Simulation summary

At the PET-MAD-S 1.6 (machine-learned potential) level, monoclinic HfWO4 [#7] shows a GH of 90.78 GPa, a Hill Young's modulus EH of 240.2 GPa, a Poisson's ratio (Hill) of 0.323, a polycrystalline longitudinal sound velocity of 5.673 km/s, a transverse wave speed cT in a polycrystalline solid of 2.902 km/s and a Debye temperature from elastic wave velocities of 435.9 K.
At the PET-OMat-S+D3(BJ) (machine-learned potential) level, rock-salt cesium fluoride shows a GH of 10.63 GPa, a Hill Young's modulus EH of 27.68 GPa, a second-order elastic constant C11 of 46.15 GPa, a second-order elastic constant C12 of 11.98 GPa, a second-order elastic constant C44 of 7.66 GPa and a Poisson's ratio (Hill) of 0.303. Experiment gives CsF (Fm-3m) a shear modulus of 9.61 GPa (NaCl structure, polycrystal, 298 K, Voigt-Reuss-Hill average of single-crystal constants, from single-crystal elastic constants), a Young's modulus of 25.41 GPa (NaCl structure, polycrystal, 298 K, Voigt-Reuss-Hill average of single-crystal constants, from single-crystal elastic constants), a C11 of 44.06 GPa (NaCl structure, single crystal, 298 K, adiabatic, ultrasonic), a C12 of 13.8 GPa (NaCl structure), a C44 of 7.03 GPa (NaCl structure, single crystal, 298 K, adiabatic, ultrasonic) and a Poisson's ratio of 0.318 (Voigt-Reuss-Hill average of Haussühl's measured elastic constants).
At the EAM (force field) level, tetragonal TaW2 [#139] shows a GH of 120.5 GPa, a Hill Young's modulus EH of 313.6 GPa, a second-order elastic constant C11 of 402.4 GPa, a second-order elastic constant C12 of 192.7 GPa, a second-order elastic constant C13 of 193.2 GPa and a second-order elastic constant C33 of 400.8 GPa.
At the DFT (PBEsol) level, GaAlPSb [Pmm2] shows a GH of 37.09 GPa and a Hill Young's modulus EH of 93.69 GPa.
At the SevenNet-l3i5 (machine-learned potential) level, tetragonal Cs2RbCl3 [#139] shows a GH of 3.62 GPa, a Hill Young's modulus EH of 9.58 GPa, a second-order elastic constant C11 of 14.04 GPa, a second-order elastic constant C12 of 11.76 GPa, a second-order elastic constant C13 of 1.41 GPa and a second-order elastic constant C33 of 24.31 GPa.
According to PBE+D3(BJ), HfPt3Se8 [C2/m] has a GH of 21.70 GPa, a Hill Young's modulus EH of 55.10 GPa and a Poisson's ratio (Hill) of 0.269.
At the PET-OMat-S (machine-learned potential) level, trigonal FeZn5Te6 [#156] shows a GH of 18.33 GPa, a Hill Young's modulus EH of 47.96 GPa, a second-order elastic constant C11 of 67.40 GPa, a second-order elastic constant C12 of 32.43 GPa, a second-order elastic constant C13 of 22.57 GPa and a second-order elastic constant C33 of 85.41 GPa.
According to PET-MAD-S 1.6 (machine-learned potential), WC-type tantalum carbide [#187] has a GH of 120.5 GPa, a Hill Young's modulus EH of 305.8 GPa and a ΔE relative to the B1 phase of 443.5 meV/atom. Experimentally, TaC (B1, Fm-3m) has a shear modulus of 220 GPa (300 K). Experimentally, TaC (Fm-3m) has a Young's modulus of 560 GPa.
According to MACE-MPA-0 (machine-learned potential), monoclinic HfNbGe2Si2 [#5] has a GH of 102.7 GPa and a Hill Young's modulus EH of 256.0 GPa.
According to SevenNet-0 (machine-learned potential), tetragonal Fe5CoPtCu [#123] has a GH of 26.37 GPa, a Hill Young's modulus EH of 75.36 GPa, a second-order elastic constant C11 of 187.6 GPa, a second-order elastic constant C12 of 186.7 GPa, a second-order elastic constant C13 of 157.4 GPa and a second-order elastic constant C33 of 214.5 GPa.
According to PET-OMAD-S (machine-learned potential), tetragonal Y6AlC2Pb [#123] has a GH of 68.01 GPa, a Hill Young's modulus EH of 158.4 GPa, a second-order elastic constant C11 of 181.3 GPa, a second-order elastic constant C12 of 26.89 GPa, a second-order elastic constant C13 of 27.81 GPa and a second-order elastic constant C33 of 181.2 GPa.
According to r2SCAN meta-GGA, CaAl2Si2-type BaCd2As2 has a GH of 29.78 GPa, a Hill Young's modulus EH of 74.73 GPa, a second-order elastic constant C11 of 97.65 GPa, a second-order elastic constant C12 of 29.10 GPa and a second-order elastic constant C13 of 28.99 GPa.
At the PET-OMAD-S+D3(BJ) (machine-learned potential) level, rhombohedral SnSi4C5 [#160] shows a GH of 144.4 GPa, a Hill Young's modulus EH of 348.6 GPa, a second-order elastic constant C11 of 410.0 GPa, a second-order elastic constant C12 of 109.4 GPa, a second-order elastic constant C13 of 63.06 GPa and a second-order elastic constant C33 of 495.0 GPa.
At the MACE-MPA-0 (machine-learned potential) level, rhombohedral GaVC2 [#160] shows a GH of 59.88 GPa, a Hill Young's modulus EH of 160.0 GPa, a second-order elastic constant C11 of 271.4 GPa, a second-order elastic constant C12 of 126.1 GPa, a second-order elastic constant C13 of 98.51 GPa and a second-order elastic constant C33 of 278.2 GPa.
At the PET-OMat-S (machine-learned potential) level, PtNiCu2 [C2/m] shows a GH of 67.97 GPa, a Hill Young's modulus EH of 181.4 GPa, a Poisson's ratio (Hill) of 0.334, a polycrystalline longitudinal sound velocity of 4.660 km/s, a transverse wave speed cT in a polycrystalline solid of 2.325 km/s and a Debye temperature from elastic wave velocities of 334.0 K.
According to PET-OMat-S (machine-learned potential), orthorhombic HfNbSi4 [#38] has a GH of 83.40 GPa and a Hill Young's modulus EH of 208.8 GPa.
According to PW91, rock-salt magnesium selenide [#225] has a GH of 43.07 GPa, a Hill Young's modulus EH of 104.7 GPa, a second-order elastic constant C11 of 119.0 GPa, a transverse wave speed cT in a polycrystalline solid of 3.266 km/s and a Debye temperature from elastic wave velocities of 388.3 K.
According to PET-OMat-S (machine-learned potential), B2 AlRu [Pm-3m] has a GH of 95.86 GPa, a Hill Young's modulus EH of 247.1 GPa, a second-order elastic constant C11 of 282.3 GPa, a second-order elastic constant C12 of 151.2 GPa, a second-order elastic constant C44 of 123.6 GPa and a Poisson's ratio (Hill) of 0.289. When it is measured, the shear modulus is 106 GPa (polycrystal, experimental column of Table 8), the Young's modulus is 267 GPa and the Poisson's ratio is 0.28 (polycrystal, experimental column of Table 8).
According to MACE-MPA-0 (machine-learned potential), trigonal PtCuAl [#156] has a GH of 48.42 GPa, a Hill Young's modulus EH of 130.9 GPa, a second-order elastic constant C11 of 197.9 GPa, a second-order elastic constant C12 of 111.9 GPa, a second-order elastic constant C13 of 113.2 GPa and a second-order elastic constant C33 of 271.1 GPa.
At the PET-OMat-S (machine-learned potential) level, tetragonal Pb4SeTe3 [#123] shows a GH of 18.25 GPa, a Hill Young's modulus EH of 46.73 GPa, a second-order elastic constant C11 of 60.66 GPa, a second-order elastic constant C12 of 38.62 GPa, a second-order elastic constant C13 of 7.89 GPa and a second-order elastic constant C33 of 89.22 GPa.
According to PET-OMAD-S (machine-learned potential), PdGa2Si2 [P-3m1] has a GH of 26.65 GPa, a Hill Young's modulus EH of 71.67 GPa, a second-order elastic constant C11 of 107.9 GPa, a second-order elastic constant C12 of 58.50 GPa, a second-order elastic constant C13 of 62.58 GPa and a second-order elastic constant C33 of 108.5 GPa.
At the SevenNet-l3i5 (machine-learned potential) level, tetragonal Ga2PSb [#115] shows a GH of 30.23 GPa, a Hill Young's modulus EH of 77.18 GPa, a second-order elastic constant C11 of 103.7 GPa, a second-order elastic constant C12 of 31.86 GPa, a second-order elastic constant C13 of 41.96 GPa and a second-order elastic constant C33 of 80.45 GPa.
According to rigid-ion Morse (force field), Mg2SnGeO6 [R3] has a GH of 78.95 GPa, a Hill Young's modulus EH of 204.3 GPa, a second-order elastic constant C11 of 328.7 GPa, a second-order elastic constant C12 of 130.3 GPa, a second-order elastic constant C13 of 85.14 GPa and a second-order elastic constant C33 of 251.2 GPa.
At the PET-OMat-S (machine-learned potential) level, AuCu3-type ScPd3 shows a GH of 51.61 GPa, a Hill Young's modulus EH of 138.0 GPa, a second-order elastic constant C11 of 177.7 GPa, a second-order elastic constant C12 of 122.8 GPa, a second-order elastic constant C44 of 78.69 GPa and a Poisson's ratio (Hill) of 0.337.
At the DFT (PBEsol) level, monoclinic HfVS4 [#11] shows a GH of 41.63 GPa, a Hill Young's modulus EH of 107.6 GPa and a maximum site-projected spin moment of 0.933 Bohr magnetons.
According to PET-MAD-S 1.6 (machine-learned potential), tetragonal Au2Ag3Pd3 [#99] has a GH of 36.26 GPa, a Hill Young's modulus EH of 98.93 GPa, a second-order elastic constant C11 of 150.0 GPa, a second-order elastic constant C12 of 100.3 GPa, a second-order elastic constant C13 of 109.5 GPa and a second-order elastic constant C33 of 155.5 GPa.
According to PET-OMat-S (machine-learned potential), CsCl-type nickel monoaluminide has a GH of 73.47 GPa, a Hill Young's modulus EH of 190.8 GPa, a second-order elastic constant C11 of 204.5 GPa, a second-order elastic constant C12 of 134.2 GPa and a second-order elastic constant C44 of 119.8 GPa. Experimentally, NiAl (Pm-3m) has a shear modulus of 71.5 GPa (B2, 298 K), a Young's modulus of 190 GPa, a C11 of 212 GPa (B2, single crystal, 298 K), a C12 of 143 GPa (B2, single crystal, 298 K) and a C44 of 113 GPa (β2 (CsCl type), single crystal, 298 K).
According to DFT (PBE), rhombohedral GaAl3O6 [#148] has a GH of 111.3 GPa, a Hill Young's modulus EH of 277.2 GPa, a second-order elastic constant C11 of 405.4 GPa, a second-order elastic constant C12 of 130.6 GPa and a second-order elastic constant C13 of 68.48 GPa.
At the GFN1-xTB (tight binding) level, wurtzite aluminum phosphide [#186] shows a GH of 36.95 GPa, a Hill Young's modulus EH of 93.94 GPa, a second-order elastic constant C11 of 122.4 GPa, a second-order elastic constant C12 of 48.03 GPa, a second-order elastic constant C13 of 33.59 GPa and a second-order elastic constant C33 of 140.3 GPa.
At the DFT (PBE) level, zinc aluminate spinel shows a GH of 99.44 GPa, a Hill Young's modulus EH of 253.7 GPa, a second-order elastic constant C11 of 273.4 GPa, a second-order elastic constant C12 of 146.2 GPa and a second-order elastic constant C44 of 134.1 GPa. In the lab, it shows a shear modulus of 95.1 GPa (gahnite, Voigt-Reuss-Hill average, Brillouin scattering), a Young's modulus of 242 GPa (spinel, ceramic, fully dense), a C11 of 295 GPa (spinel, single crystal, 298 K, Brillouin scattering), a C12 of 163 GPa (spinel, single crystal, 298 K, Brillouin scattering) and a C44 of 139 GPa (spinel, single crystal, 298 K, Brillouin scattering).
According to MACE-MPA-0+D3(BJ) (machine-learned potential), rhombohedral KGdSeTe [#160] has a GH of 21.07 GPa, a Hill Young's modulus EH of 51.85 GPa, a second-order elastic constant C11 of 66.95 GPa, a second-order elastic constant C12 of 15.45 GPa, a second-order elastic constant C13 of 18.89 GPa and a second-order elastic constant C33 of 49.62 GPa.
At the DFT-LDA level, chalcopyrite CdSnAs2 [I-42d] shows a GH of 27.06 GPa, a Hill Young's modulus EH of 70.40 GPa, a second-order elastic constant C11 of 82.93 GPa, a second-order elastic constant C12 of 47.43 GPa, a second-order elastic constant C13 of 47.07 GPa and a second-order elastic constant C33 of 80.62 GPa. Experiment gives it a Young's modulus of 75.3 GPa.